Compound & Symmetry & System & Method & Result & measured \\
\hline
Mn2InB2 & #65 & - & revTPSS & density of states within about 0.4 eV of the Fermi energy 0.647 states/eV per atom & - \\
SnSi5C6 & P3m1 & - & HSE06 & calculated widest DOS gap near the Fermi level EF 1.539 eV; calculated HOMO-LUMO gap 1.539 eV & - \\
tantala & #65 & - & HSE06@PBE & calculated direct gap Eg,dir 4.581 eV & Ta2O5 (Amm2): band gap 4.0 eV (powder, diffuse reflectance) \\
(11-20) zinc silicon nitride surface & #166 & 5.6-Å-thick slab & LDA & E_vac − E_CBM 4.22 eV & - \\